First-principles data

Calculations on Sn5PbC2Ge4 in C2 with DFT-PBEsol yield a density ρ of 6.341 g/cm3, a mean nearest-neighbour distance of 2.456 Å, a length of lattice vector a of 5.764 Å, a lattice parameter b of 17.57 Å, a cell length c of 5.770 Å and a conventional-cell β of 91.35 °. With DFT-PBEsol, we obtain for Sr2Ir3O8 in R-3m a density ρ of 8.107 g/cm3, a mean nearest-neighbour distance of 2.066 Å, a length of lattice vector a of 6.343 Å, a cell length c of 15.52 Å and a mean nearest-neighbour (NN) distance of strontium for a coordination number of 6 of 2.462 Å. With DFT-PBEsol, we obtain for ordered Ta0.25Nb0.75P in C2 a density ρ of 7.800 g/cm3, a mean nearest-neighbour distance of 2.515 Å, a length of lattice vector a of 4.693 Å, a lattice parameter b of 11.28 Å, a cell length c of 4.693 Å and a conventional-cell β of 90.08 °. Calculations on MgZn2Si3N6 in Cm with PBE+D3(BJ) yield a density ρ of 4.230 g/cm3, a mean nearest-neighbour distance of 1.779 Å, a length of lattice vector a of 5.292 Å, a lattice parameter b of 9.164 Å, a cell length c of 5.525 Å and a conventional-cell β of 108.6 °. With DFT-PBE, we obtain for Al6Sb2PAs3 in Cm a density ρ of 3.645 g/cm3, a mean nearest-neighbour distance of 2.480 Å, a length of lattice vector a of 7.169 Å, a lattice parameter b of 12.43 Å, a cell length c of 7.167 Å and a conventional-cell β of 109.4 °. With DFT-PBE, we obtain for TaW3CN3 in P3m1 a density ρ of 15.50 g/cm3, a mean nearest-neighbour distance of 2.182 Å, a length of lattice vector a of 2.889 Å, a cell length c of 11.66 Å and a mean nearest-neighbour (NN) distance of tungsten for a coordination number of 6 of 2.192 Å. Calculations on Mn3Fe3SbP2 in P-6 with DFT-r2SCAN yield a density ρ of 7.470 g/cm3, a mean nearest-neighbour distance of 2.356 Å, a length of lattice vector a of 6.376 Å, a cell length c of 3.259 Å, a mean nearest-neighbour (NN) distance of phosphorus for a coordination number of 9 of 2.375 Å and a mean nearest-neighbour (NN) distance of antimony for a coordination number of 9 of 2.640 Å. With DFT-PBE, we obtain for Si7C in P-43m a density ρ of 2.462 g/cm3, a mean nearest-neighbour distance of 2.142 Å, a length of lattice vector a of 5.201 Å, a mean nearest-neighbour (NN) distance of carbon for a coordination number of 4 of 2.024 Å and a mean nearest-neighbour (NN) distance of silicon for a coordination number of 4 of 2.293 Å. Calculations on ordered InAl0.5Ga0.5S3 in R3 with DFT-PBE yield a density ρ of 4.212 g/cm3, a mean nearest-neighbour distance of 2.472 Å, a length of lattice vector a of 6.417 Å, a cell length c of 17.20 Å, a mean nearest-neighbour (NN) distance of gallium for a coordination number of 6 of 2.521 Å and a mean nearest-neighbour (NN) distance of aluminum for a coordination number of 6 of 2.454 Å. When Si (Fd-3m) is measured, the density is 2.33 g/cm³ (bulk). When Si (P43212) is measured, a = 5.69, c = 6.77 Å (nanostructure, selected-area electron diffraction). With DFT-r2SCAN, we obtain for Si in P43212 a density ρ of 2.539 g/cm3, a mean nearest-neighbour distance of 2.370 Å, a length of lattice vector a of 5.669 Å, a cell length c of 6.857 Å and a mean nearest-neighbour (NN) distance of silicon for a coordination number of 4 of 2.377 Å. With DFT-PBEsol, we obtain for InGa2Al3P6 in P31m a density ρ of 3.422 g/cm3, a mean nearest-neighbour distance of 2.374 Å, a length of lattice vector a of 6.752 Å, a cell length c of 6.403 Å, a mean nearest-neighbour (NN) distance of indium for a coordination number of 4 of 2.530 Å and a mean nearest-neighbour (NN) distance of gallium for a coordination number of 4 of 2.350 Å. Calculations on AlGaAsN in Pmm2 with DFT-PBEsol yield a density ρ of 4.808 g/cm3, a mean nearest-neighbour distance of 2.093 Å, a mean nearest-neighbour (NN) distance of gallium for a coordination number of 2 of 2.082 Å and a mean nearest-neighbour (NN) distance of aluminum for a coordination number of 2 of 1.963 Å. With DFT-PBEsol, we obtain for La2LuAlO6 in C2/m a density ρ of 7.593 g/cm3, a mean nearest-neighbour distance of 2.034 Å, a length of lattice vector a of 9.666 Å, a lattice parameter b of 5.588 Å, a cell length c of 5.654 Å and a conventional-cell β of 124.4 °. With DFT-PBE, we obtain for RuOs3 in Imm2 a density ρ of 19.71 g/cm3, a mean nearest-neighbour distance of 2.678 Å, a length of lattice vector a of 2.746 Å, a lattice parameter b of 8.665 Å, a cell length c of 4.757 Å and a mean nearest-neighbour (NN) distance of osmium for a coordination number of 12 of 2.715 Å. Calculations on ordered ScIn0.5Ga1.5Al3P6 in P1 with DFT (LDA) yield a density ρ of 3.112 g/cm3, a mean nearest-neighbour distance of 2.361 Å, a length of lattice vector a of 7.478 Å, a lattice parameter b of 7.832 Å, a cell length c of 10.03 Å and a mean nearest-neighbour (NN) distance of indium for a coordination number of 4 of 2.496 Å. With DFT-PBE, we obtain for ordered Cs0.25K0.75Br in Im-3m a density ρ of 3.300 g/cm3, a mean nearest-neighbour distance of 3.597 Å, a length of lattice vector a of 8.308 Å, a mean nearest-neighbour (NN) distance of potassium for a coordination number of 8 of 3.597 Å and a mean nearest-neighbour (NN) distance of cesium for a coordination number of 8 of 3.597 Å. Calculations on ordered Ga0.4Al0.6As0.4Sb0.4P0.2 in Cm with DFT-PBE yield a density ρ of 4.201 g/cm3, a mean nearest-neighbour distance of 2.486 Å, a length of lattice vector a of 21.68 Å, a lattice parameter b of 4.169 Å, a cell length c of 5.858 Å and a conventional-cell β of 105.7 °. With DFT-PBEsol, we obtain for Ni5Pd3Ag2Cu2In4 in Cm a density ρ of 10.25 g/cm3, a mean nearest-neighbour distance of 2.624 Å, a length of lattice vector a of 10.89 Å, a lattice parameter b of 8.811 Å, a cell length c of 5.509 Å and a conventional-cell β of 119.9 °. Calculations on ordered Ga0.75Al0.125In0.125P0.75As0.25 in P1 with DFT-PBEsol yield a density ρ of 4.350 g/cm3, a mean nearest-neighbour distance of 2.375 Å, a length of lattice vector a of 6.799 Å, a lattice parameter b of 7.843 Å, a cell length c of 7.850 Å and a mean nearest-neighbour (NN) distance of aluminum for a coordination number of 4 of 2.383 Å. Calculations on ordered Cs0.5K1.5PbO3 in Pm with DFT-PBEsol yield a density ρ of 5.383 g/cm3, a mean nearest-neighbour distance of 2.297 Å, a length of lattice vector a of 6.321 Å, a lattice parameter b of 6.009 Å, a cell length c of 6.658 Å and a conventional-cell β of 111.9 °. Measurements on NbB2 (P6/mmm) find a density of 6.9 g/cm³. Calculations on niobium diboride in Cmmm with DFT-PBEsol yield a density ρ of 6.971 g/cm3, a mean nearest-neighbour distance of 2.000 Å and a mean nearest-neighbour (NN) distance of niobium for a coordination number of 12 of 2.428 Å. Calculations on Li2TaNbO6 in C2 with DFT-PBEsol yield a density ρ of 5.363 g/cm3, a mean nearest-neighbour distance of 1.978 Å, a length of lattice vector a of 5.038 Å, a lattice parameter b of 9.585 Å, a cell length c of 5.040 Å and a conventional-cell β of 102.5 °. Calculations on NaLi2N3C3O3 in Cm with DFT-PBE yield a density ρ of 1.792 g/cm3, a mean nearest-neighbour distance of 1.458 Å, a length of lattice vector a of 6.041 Å, a lattice parameter b of 10.23 Å, a cell length c of 5.127 Å and a conventional-cell β of 107.7 °. With DFT-PBE, we obtain for Fe2Pt8Co5Ni in I-42m a density ρ of 15.47 g/cm3, a mean nearest-neighbour distance of 2.608 Å, a length of lattice vector a of 5.364 Å, a cell length c of 15.11 Å, a mean nearest-neighbour (NN) distance of nickel for a coordination number of 12 of 2.624 Å and a mean nearest-neighbour (NN) distance of cobalt for a coordination number of 12 of 2.667 Å.